DFT results

We ran r2SCAN on K2Ni2US4 in C2/m and found that its calculated bandgap is 0.00 eV. We ran HSE06 on Ba2AgWO6 in C2/m and found that its calculated bandgap is 1.87 eV. We ran HSE06 on MoBr2Cl2 in C2/m and found that its calculated bandgap is 1.24 eV. When CsLiMnS2 in I-4m2 is calculated with HSE06, the calculated bandgap is 3.46 eV. When K3Pu2O5F2 in I4/mmm is calculated with HSE06, the calculated bandgap is 1.97 eV. We ran HSE06 on Rb4MgCl6 in R-3c and found that its calculated bandgap is 6.24 eV. When Ba2LaIrO6 in C2/m is calculated with HSE06, the calculated bandgap is 0.96 eV. When MgNi4O5(O2)2 in P2/c is calculated with HSE06, the calculated bandgap is 1.56 eV. When FrLiLa2O4 in Cmcm is calculated with r2SCAN, the calculated bandgap is 3.59 eV. We ran r²SCAN+rVV10 on C2H10N12O in P-1 and found that its calculated bandgap is 3.67 eV. We ran HSE06 on SrLa3Cu4O10 in Pm and found that its calculated bandgap is 0.00 eV. When Ra2NpN3 in Cmme is calculated with r2SCAN, the calculated bandgap is 0.39 eV. We ran HSE06 on Tl2Zr(BO3)2 in R-3m and found that its calculated bandgap is 4.78 eV. We ran r2SCAN on MnCo5 in Cmmm and found that its calculated bandgap is 0.00 eV. We ran r2SCAN on cadmium mercury thiocyanate in I-4 and found that its calculated bandgap is 2.85 eV. Experiment gives it a band gap of 3.27 eV. When CuPO4 in C2/c is calculated with HSE06, the calculated bandgap is 2.24 eV. When Y2Co12B7 in P-6 is calculated with r2SCAN, the calculated bandgap is 0.00 eV. When ScMgPtIn in F-43m is calculated with HSE06, the calculated bandgap is 0.00 eV. We ran HSE06 on gold(I) fluoride in I4_1/amd and found that its calculated bandgap is 1.60 eV. When Na6OBr4 in R-3c is calculated with r2SCAN, the calculated bandgap is 2.43 eV. When VNi2Pd6 in C2/m is calculated with r2SCAN, the calculated bandgap is 0.00 eV. When Y3GaSi3 in Imm2 is calculated with HSE06, the calculated bandgap is 0.00 eV. We ran r²SCAN+rVV10 on C10H8N2S2 in C2221 and found that its calculated bandgap is 3.68 eV. We ran HSE06 on cubic rubidium manganese fluoride and found that its calculated bandgap is 5.48 eV.